Task: estimate the r²SCAN+rVV10 result for the (112) face of TaW₃ [Immm].
Answer: work function 4.87 eV

Q: What does Boltzmann equation in r²SCAN give for Fe₅O₁₆P₄ [P-1]?
A: The share of the lattice thermal conductivity that is tunnelling between modes in r2SCAN at 300 K is 18.67 % and the mean width of the phonons, as a share of their frequency, in r2SCAN at 300 K is 3.3 %.

Q: What does r²SCAN+rVV10 give for Ca₅Cu₂N₄ [P4/ncc]?
A: The formation energy is -0.83 eV/atom.

Task: estimate the r²SCAN+rVV10 result for the (110) face of Ga₄SSb₂Sn [I-42m].
Answer: surface energy 0.65 J/m2

Task: estimate the HSE result for Sr2SiS4 [P21].
Answer: calculated least direct gap 4.15 eV
Measurements on Sr2SiS4 (P21/m) find an optical gap of 4.35 eV (roughly, the onset of absorption, at an unstated temperature, by diffuse reflectance, on a powder).

Q: What does r²SCAN give for Ag₈NdZn₄ [I4/mmm]?
A: The volume is 17.5 Å³/atom.

Task: estimate the r²SCAN result for Ba₄O₁₀Zr₃ [I4/mmm].
Answer: volume 15.7 Å³/atom

Task: estimate the r²SCAN+rVV10 result for LaTe₃Y [Cmcm].
Answer: volume 33.6 Å³/atom